Simulation summary

As measured, CaB6 (Pm-3m) has a band gap of 1.15 eV (cubic hexaboride, single crystal, ARPES combined with RIXS and x-ray absorption). Calculations on CaB6 (Pm-3m, No. 221) with HSE yield a calculated bandgap of 0.41 eV.
With HSE, we obtain for InAl2P2Bi (Imm2, No. 44) (on the lattice of InAl2P2Sb) a calculated bandgap of 0.53 eV.
With M06-SX, we obtain for Hg2CrAl3O8 (R-3m, No. 166) a calculated bandgap of 3.32 eV.
Calculations on ordered Ga0.2Al0.8As (I-4m2, No. 119) with HSE yield a calculated bandgap of 2.07 eV.
With M08-SO, we obtain for Cd2MgSe3 (Immm) a calculated bandgap of 2.89 eV.
With GGA-PBEsol, we obtain for ZrCd2 (I41/amd, No. 141) (-0.75% biaxial strain in the (001) plane) a calculated bandgap of 0.00 eV.
With mBEEF, we obtain for Mo3Cr2 (P4/mmm, No. 123) a calculated bandgap of 0.00 eV.
As measured, C (Fd-3m) has a band gap of 5.45 eV (diamond, 298 K). Calculations on C (Fd-3m) with GGA-PBEsol yield a calculated bandgap of 4.03 eV.
With HSE, we obtain for Bi2Si3O9 (P63/m, No. 176) (at 4 GPa) a calculated bandgap of 4.96 eV.
With r2SCAN-L, we obtain for Mg6SnO8 (Fm-3m, No. 225) a calculated bandgap of 4.28 eV.
Calculations on Co4ZnIn3 (P4/mmm) with r²SCAN yield a calculated bandgap of 0.00 eV.
Calculations on cubic CaSiO3 perovskite (Pm-3m) with DD-r2SCANH yield a calculated bandgap of 7.34 eV.
With GW (G0W0 from r2SCAN), we obtain for B4P3As (R3m, No. 160) a calculated bandgap of 1.74 eV.
Calculations on InAlPAs (Pmm2, No. 25) with GW (G0W0 from LDA) yield a calculated bandgap of 1.50 eV.
With SCAN, we obtain for Ag2Al2S3Te (C2) a calculated bandgap of 1.99 eV.
With DFT-LDA, we obtain for CdSn2S3 (Cmcm, No. 63) a calculated bandgap of 0.00 eV.
With BEEF-vdW, we obtain for Na2SiS3 (Cmc21, No. 36) a calculated bandgap of 3.19 eV.
With HSE12s, we obtain for TiSe (P-6m2, No. 187) a calculated bandgap of 0.00 eV.
In experiments on unstrained NbN (phase not stated), the band gap is 0 eV (a metal, no gap). With HSE, we obtain for WC-type NbN (+1.5% shear strain between [1-100] and [0001]) a calculated bandgap of 0.00 eV.
Calculations on MgCd3Hg2Te6 (C2, No. 5) with GGA-PBEsol yield a calculated bandgap of 0.41 eV.
Calculations on In3Te4 (R-3m, No. 166) with TM yield a calculated bandgap of 0.00 eV.
With HSE, we obtain for CuAlF6 (P-3, No. 147) (-0.8% biaxial strain in the (0001) plane) (remark: doubtful) a calculated bandgap of 3.53 eV.
Calculations on Nb2In (I4/mmm, No. 139) with HSE yield a calculated bandgap of 0.00 eV.
Calculations on ordered CoSi1.5Ge0.5 (Pn-3m, No. 224) with r²SCAN yield a calculated bandgap of 0.00 eV.